First-principles data

## BeSO$_4$·4H$_2$O in No. 120
r2SCAN+rVV10 results
mean atomic volume: 9.3 Å3/atom
experiment: volume = 9.49 Å³/atom (diffraction)